Simulation summary

Calculations on ZrTaNb₂N₄ [P-6m2] (+3% strain along the [0001] axis, no transverse cell relaxation) with rev-vdW-DF2 yield a calculated band gap of 0.00 eV. When BN (R3m) is measured, the optical gap is 5.95 eV (3-layer polytype, 8 K, micro-photoluminescence). Calculations on r-BN [R3m] with GW (G₀W₀@PBE) yield a calculated band gap of 5.69 eV. With DFT-r2SCAN, we obtain for V2TaMoC4 [C2/m] a calculated band gap of 0.00 eV. In the lab, YNbO4 (C2/c) at ambient pressure shows an optical gap of 4.3 eV (luminescence excitation spectrum). Calculations on YNbO₄ [P-4m2] (at 2 GPa) with rVV10 yield a calculated band gap of 1.70 eV. With HSE03, we obtain for MgIn4P4O [P-43m] a calculated band gap of 0.00 eV. Calculations on LuSi₂NbO₈ [I-4m2] with HSE06@PBE yield a calculated band gap of 4.97 eV. Calculations on TiTaSi₂ [Pmm2] (constrained to the TiMoSi₂ lattice) with DFT-PBE yield a calculated band gap of 0.00 eV. With HSE06@PBE, we obtain for Rb3CsCl3I [Pm-3m] (-2% uniaxial strain along [110]) a calculated band gap of 5.37 eV. Calculations on La₂NiTi₃O₁₀ [I-4m2] with DFT-PBEsol yield a calculated band gap of 0.00 eV. Calculations on GePbCSn [P3m1] with MS2 yield a calculated band gap of 0.00 eV. Calculations on Li₂TaNbO₆ [R3] ([0001] axis strained uniaxially by +2.4%) with HSE06@PBE yield a calculated band gap of 5.42 eV. Experiment gives YTaO4 (P2/c) an optical gap of 5.1 eV (at an unstated temperature, from absorption and luminescence, on a powder). With DFT-HSE06, we obtain for YTaO₄ [P4/nbm] a calculated band gap of 5.80 eV. With DFT-PBEsol, we obtain for Co₃Mn₂S₂ [R-3m] (biaxial ε∥ = -4.5%, (0001) plane) a calculated band gap of 0.00 eV. Calculations on TiSiO₄ [F-43m] with optB88-vdW yield a calculated band gap of 4.04 eV. In experiments on TiO2 (C2/m), the band gap is 3.15 eV (bronze, TiO2(B)). With DFT-HSE06, we obtain for TiO₂(B) a calculated band gap of 4.28 eV. Calculations on RuAsBr [P-6m2] with DFT-PBE yield a calculated band gap of 0.00 eV.